* hexagonal BI3 (space group P63/m, #176), pressure: 8 GPa: LDA atomic volume 25.8 A^3/atom; vs lab value: BI3 (P63/m) at ambient pressure: volume = 38.96 Å³/atom (diffraction)